Computed values

Compound	Symmetry	Case	experiment	Method	Remark	Computed lowest direct band-gap energy E_dir [eV]
zinc blende gallium monoarsenide	#216	at 2 GPa	GaAs (zincblende, F-43m) at ambient pressure: band gap 1.42 eV (297 K, earlier measurement quoted from literature)	PBEsol	-	0.629
NaNGeO	R3m	-	-	HSE06@PBE	-	1.613
zinc blende aluminium antimonide	-	+3% biaxial strain in the (001) plane	unstrained AlSb (zincblende, F-43m): smallest direct gap 2.3 eV (295 K, critical point E0, electroreflectance)	PBE	-	1.113
B2PSb	R3m	+1% biaxial strain in the (0001) plane	-	HSE06@PBE	-	2.137
HfSiC2	#160	-2% uniaxial strain along [0001]	-	r²SCAN	-	1.653
rock-salt CaSe	Fm-3m	+2% uniaxial strain along [001]	unstrained CaSe (NaCl type, Fm-3m): smallest direct gap 4.9 eV (single crystal, 2 K, direct gap at X point)	WC	-	2.822
Al2GaP2As	#156	+3% biaxial strain in the (0001) plane, other dimensions held	-	GW (G₀W₀@PBEsol)	-	1.873
AlBP2	P-4m2	+1% uniaxial strain along [100]	-	PBEsol	-	0.507
LiYSe2	R-3m	-	-	GLLB-SC	-	4.020
AlScN2	#115	-	-	PBE0	-	4.998
chalcopyrite silver gallium ditelluride	-	-	band gap 1.32 eV (chalcopyrite, direct)	LDA	-	0.281
ferroselite (iron diselenide)	-	-2% uniaxial strain along [001]	-	GLLB-SC	-	1.455
GaInN2	#160	-	In0.5Ga0.5N (alloy, wurtzite, P63mc): band gap 1.75 eV (film, 295 K, optical absorption)	HSE06	-	1.302
AlGaInN3	#156	-2.4% biaxial strain in the (0001) plane	-	RPBE	-	0.888
alpha-calcium difluoride	-	-1% biaxial strain in the (001) plane	unstrained CaF2 (Fm-3m): smallest direct gap 12.1 eV (far-UV reflectance)	PBE	-	7.499
Zn2HgSe2Te	#156	-	-	PBEsol	doubtful: the gap is so narrow that the bands may be crossed or inverted	0.029
nitratine (nitrate of soda)	#167	at 5 GPa	-	PBEsol	-	3.353
GaBNP	P3m1	+1.2% biaxial strain in the (0001) plane	-	HSE06@PBE	-	1.291
rock-salt NaCl	Fm-3m	-	band gap 8.75 eV (rock salt, mostly low-temperature values)	PBE+D3(BJ)	-	5.303
SnNaAs	#186	-	smallest direct gap 0.76 eV (powder, diffuse reflectance)	GW (G₀W₀@PBE)	-	0.945
zinc-blende ZnS	F-43m	+2% uniaxial strain along [110]	ZnS (sphalerite, F-43m): band gap 3.8 eV (p-type)	HSE06@PBE	-	3.315
tetragonal lead(II) titanate	#99	-2.4% biaxial strain in the (001) plane, other dimensions held	-	r²SCAN	-	2.821
cubic strontium difluoride	#225	at 15 GPa	-	GW (G₀W₀@PBE)	-	11.11
antifluorite disodium selenide	#225	-	-	PBEsol	-	1.987